DFT results

[PET-MAD-S 1.6 (machine-learned potential)] CsPbI2Br perovskite (P4/mmm): E_form = -1.4 eV per atom
[GGA-PBEsol] Ag (I4/mmm): volume per atom = 17 Å³ per atom; vs experimental value: Ag (Fm-3m): volume = 17.06 Å³/atom (diffraction)
[LAK] CuSnO2 (No. 99): average band velocity magnitude at EF = 4.566 10⁵ m/s
[r²SCAN] A15 V3Pb: volume per atom = 16 Å³ per atom; vs experimental value: volume = 15.04 Å³/atom (diffraction)
[SevenNet-l3i5 (machine-learned potential)] Mg2CdPAs (No. 156), under biaxial strain of +2.4% in the (0001) plane, other dimensions fixed: strain energy = 10.05 meV atom⁻¹, average in-plane normal stress (+ tensile, − compressive) = 2.969 GPa
[GGA-PBEsol] SrCaTi2O6 (I-42m), -1.2% biaxial strain in the (001) plane: strain energy = 3.327 meV atom⁻¹, average in-plane normal stress (+ tensile, − compressive) = -3.946 GPa
[PBE+D2] CdZnH2F2 (No. 65), same cell size and shape as MgZnH2F2: calculated Eg (direct) = 1.692 eV
[rev-vdW-DF2] YScNb2O8 (P2), +1.5% biaxial strain in the (001) plane: hole effective mass mh* harmonically averaged over directions = 1.926 m_e
[r²SCAN] Al2NP (P3m1): softest optical mode frequency at q = 0 (negative if unstable) = 160.3 cm^-1
[rVV10] B1 InN: polycrystalline longitudinal elastic wave velocity vl = 5.819 km s⁻¹, transverse sound velocity vt of the polycrystalline aggregate = 3.374 km s⁻¹, Debye temperature derived from elastic moduli = 470.9 K; vs experimental value: InN (P63mc): Debye temperature = 660 K (298 K)
[MACE-MPA-0 (machine-learned potential)] Zr3Ag (Pm-3m), -1.5% biaxial strain in the (001) plane, other dimensions held: strain energy = 6.542 meV atom⁻¹, average in-plane normal stress (+ tensile, − compressive) = -3.416 GPa
[PW91] sinoite (Si2N2O): volume per atom = 12 Å³ per atom; vs experimental value: volume = 11.70 Å³/atom (diffraction)
[LDA] SnF2 (No. 92): volume per atom = 15 Å³ per atom; vs experimental value: SnF2 (P212121): volume = 18.11 Å³/atom (diffraction)
[BLYP] B2 TiZn (remark: without LO-TO splitting): highest Γ-point phonon frequency = 193 cm^-1
[PBE+U] Gd5Ni6In11 (No. 65): highest spin moment of any atom = 6.930 μ_B
[PET-OMat-S (machine-learned potential)] SnSi5Ge6 (P3m1), -1.5% biaxial strain in the (0001) plane: volume per atom = 23 Å³ per atom